Calculated properties

compound	space group	theory	remark	result	experiment
BrInLa$_2$Se$_4$	No. 12	r2SCAN+rVV10	-	average volume per atom 27 Å³/atom	-
strontium mercury fluoride (Sr$_2$HgF$_6$)	No. 189	DFT-r2SCAN	-	net magnetization 0.0 μ_B/atom	-
rubidium oxide (Rb$_2$O)	No. 189	DFT-r2SCAN	-	average volume per atom 23 Å³/atom	Rb2O (Fm-3m): volume 25.52 Å³/atom (diffraction)
MoNaO$_6$Si$_2$	No. 2	DFT-r2SCAN	-	site magnetic moment (max.) 1.24 Bohr magnetons; μ_0M_s 0.00 T; E(lowest non-FM order) − E(FM) -168 meV per magnetic atom	-
Ba2La2Cu2HgSiO10	Fmm2	a study of an altermagnet's splitting in HSE06 (with r2SCAN's k-mesh correction)	from a coarse k-mesh	mean altermagnetic spin-splitting energy calculated with the HSE06 hybrid functional 0.188 eV	-
intermetallic La$_3$Zn$_8$	No. 71	DFT-PBE	-	net magnetization 0.0 μ_B/atom	-
intermetallic Ni$_2$Al	No. 139	DFT-r2SCAN	-	theoretical E$_{gap}$ 0.0 eV	-
Ce2PTe	R-3m	DFT-PBE	-	net magnetization 0.0 μ_B/atom	-
BaSiS3	P212121	DFT-HSE06	-	theoretical E$_{gap}$ 4.2 eV	-
PdPS	Pbcn	r2SCAN+rVV10	-	formation energy per atom -0.5 eV/atom	-
Bi$_7$F$_5$O$_6$S$_2$	No. 107	r2SCAN+rVV10	-	average volume per atom 16 Å³/atom	-
CsYSe2	P63/mmc	DFT-r2SCAN	-	formation energy per atom -2.0 eV/atom	-